Computed values

HSE06 hybrid DFT predicts that tetragonal K2FeGeTe4 (I-42m, no. 121) (remark: doubtful: the cell isn't fully relaxed) has a computed bandgap of 0.92 eV.
HISS predicts that tetragonal Fe2Al (I4/mcm, no. 140) has an atomic volume of 14.1 Å^3/atom.
HISS predicts that tetragonal Ca2La4Pd3Pt3 (I4/mmm, no. 139) has a D(E) averaged from about 0.4 eV below to about 0.4 eV above EF of 0.451 states/eV per atom and a CaLa2Pd3–CaLa2Pt3 mixing energy (P4/mmm endmembers as reference) of -14.97 meV per atom.
r2SCAN meta-GGA gives Sc3Ru2Ni (P4/mmm) a ρλ along the c-axis of 14.37 10⁻¹⁶ Ω m².
WC gives cubic KCaIrH6 (F-43m, no. 216) a computed smallest valence-to-conduction band gap at the same k-point of 3.153 eV.
PET-OMat-S (machine-learned potential) predicts that orthorhombic NiAu2CuSn2 (Immm, no. 71) (at a pressure of 8 GPa) (remark: without LO-TO splitting) has a highest-frequency Γ mode without LO–TO splitting of 207 cm-1.
DFT-LDA predicts that tetragonal CaPdSn (P4/nmm, no. 129) has a ΔHf of -0.78 eV/atom.
PET-MAD-S 1.6 (machine-learned potential) predicts that trigonal Pb5SnS5Se (P3m1, no. 156) ((0001) plane strained biaxially by +3.6%, remaining dimensions unchanged) has a minimum optical phonon frequency ω_min at the Γ point (imaginary modes negative) of -60.89 cm-1.
DFT-LDA predicts that Zn2CdSe2Te (Cmc21) has a minimum optical phonon frequency ω_min at the Γ point (imaginary modes negative) of 40.43 cm-1.
r2SCAN meta-GGA gives CoNiGeSi (Pmn21) (on the lattice of IrNiGeSi) an electrical resistivity at 300 K of 35.8 micro-ohm cm.
HISS predicts that VS2 (R3m) (-2.4% uniaxial strain along [1-100]) has a net magnetic moment μ of 0.33 μB per atom.
optB88-vdW predicts that rhombohedral HfSeH2 (R3m, no. 160) has a minimum optical phonon frequency ω_min at the Γ point (imaginary modes negative) of 164.3 cm-1.
DFT (PBEsol) predicts that rhombohedral V4Ta (R-3m, no. 166) has a D(E) averaged from about 0.2 eV below to about 0.2 eV above EF of 1.624 states/eV per atom, an isotropic shear modulus μ (Hill approximation) of 42.55 GPa, an aggregate Young's modulus Y (VRH) of 119.1 GPa, a single-crystal elastic constant C11 of 247.6 GPa, a single-crystal elastic constant C12 of 173.8 GPa and a single-crystal elastic constant C13 of 169.3 GPa.
DFT-LDA predicts that tetragonal Ba3Ga2O6 (I4/mmm, no. 139) (using the Sr3Ga2O6 cell parameters) has a minimum optical phonon frequency ω_min at the Γ point (imaginary modes negative) of 68.91 cm-1.
SevenNet-l3i5 (machine-learned potential) gives NiCuTe (F-43m) a polycrystalline longitudinal sound velocity of 3.803 km/s, a transverse elastic wave velocity in the polycrystal of 1.436 km/s and a Debye temperature (elastic) of 189.1 K.
M06-SX gives monoclinic K4HClBr2 (P2/m, no. 10) a computed smallest valence-to-conduction band gap at the same k-point of 5.159 eV.
WC predicts that trigonal NaRhS2 (P-3m1, no. 164) (uniaxial strain ε = +2% along [11-20]) has a computed bandgap of 0.77 eV.
DFT (PBEsol) gives GaAlN2 (Pmc21) (-3% biaxial strain in the (001) plane) a total energy per atom referenced to zero strain of 29.75 meV per atom and a mean in-plane stress σ∥ (positive = tensile) of -14.76 GPa.
DFT (PBEsol) predicts that tetragonal Co5Al2In (I4/mmm, no. 139) has a computed bandgap of 0.00 eV.
HSE06+D3 predicts that monoclinic CaN2Cl2 (C2/m, no. 12) (+2.4% equibiaxial strain in (001)) (remark: without LO-TO splitting) has a highest-frequency Γ mode without LO–TO splitting of 2554 cm-1.
MACE-MPA-0 (machine-learned potential) predicts that GeO2 (Pa-3) (remark: without LO-TO splitting) has a highest-frequency Γ mode without LO–TO splitting of 641 cm-1. As measured, GeO2 (rutile-type, P42/mnm) has a highest zone-centre phonon of 873 cm⁻¹ (300 K, micro-Raman spectroscopy).
HSE06 hybrid DFT predicts that tetragonal AuCd2AlS4 (I-42m, no. 121) has a computed bandgap of 1.84 eV.
HSE12s predicts that L12 MnNi3 ((001) plane strained biaxially by +1.6%, remaining dimensions unchanged) (remark: doubtful; without LO-TO splitting) has a highest-frequency Γ mode without LO–TO splitting of 277 cm-1.
DFT (PBEsol) predicts that orthorhombic Al5N2As3 (Imm2, no. 44) (remark: without LO-TO splitting) has a highest-frequency Γ mode without LO–TO splitting of 682 cm-1.